Simulation summary

formula	symmetry	experiment	method	calculated smallest same-k valence-to-conduction gap with SOC [eV]
ordered Sn₀.₅Ge₀.₅Se₂	P4̄2c	-	r2SCAN+rVV10	0.77
ordered Na₀.₅Li₀.₅Te₀.₅S₁.₅	P2₁/m	-	r2SCAN	1.37
Ac1 B3 O6	Ibam	-	r2SCAN	5.55
I3 Na1 Rb2	Immm	-	r2SCAN+rVV10	3.90
Ge3 Pb1 S4	Pm	-	r2SCAN+rVV10	1.42
ordered RbPbAs₀.₅P₀.₅	P3m1	-	r2SCAN+rVV10	0.55
Cs3KW2S8	P-3m1	-	r2SCAN+rVV10	2.40
KHgICl2	P21/m	-	r2SCAN+rVV10	2.63
IrAsP	P21	-	r2SCAN	1.45
Bi1 Ge1 O5 Sc1	C2/c	-	r2SCAN	2.72
SrBiTaO6	P-31c	-	r2SCAN	2.28
Au2 Ba1 Se4 Sn1	Ama2	-	r2SCAN+rVV10	0.39
ScAuGe	F-43m	-	r2SCAN	0.81
ScSnO2F	P4mm	-	r2SCAN	3.01
orthorhombic perovskite barium metaplumbate	-	-	r2SCAN	0.27
Ga1 P1 S3 Te1	P1	-	r2SCAN+rVV10	1.92
Se3 Tl2 Zr1	P2₁/m	-	r2SCAN+rVV10	0.56
Li1 Pa1 Pb2 S5	Cmc2₁	-	r2SCAN+rVV10	1.24
Cs1 K2 S4 Sb1	I4̄2m	-	r2SCAN+rVV10	2.76
Cl6 Hg1 La1 Rb1	P3̄1c	-	r2SCAN+rVV10	3.37
Ag2BiF5	Pnma	-	r2SCAN	2.78
Rb2LiBiF6	Fm-3m	-	r2SCAN	4.65
Cd2 I1 P3	C2/c	Cd2 I1 P3 (Cc): band gap 1.83 eV	r2SCAN	1.87
Na2Li2PbO4	C2/m	-	r2SCAN	2.02
Ca1 P1 Te3	P2₁/c	-	r2SCAN+rVV10	1.46
Ca1 In1 Se3 Tl1	Cmcm	-	r2SCAN+rVV10	1.57
Cd1 Cl9 Cs3 Hg2	P3̄m1	-	r2SCAN+rVV10	0.99
Ba1 F6 Sc1 Tl1	P312	-	r2SCAN	4.76
F6 In1 Li1 Tl2	Fm3̄m	-	r2SCAN	4.30
double perovskite barium indium tantalate	-	-	r2SCAN	4.75
Ba2 N1 O3 Ta1	Immm	-	r2SCAN	1.12
Ag2 Cl6 Ir1 Na1	R3̄	-	r2SCAN	2.25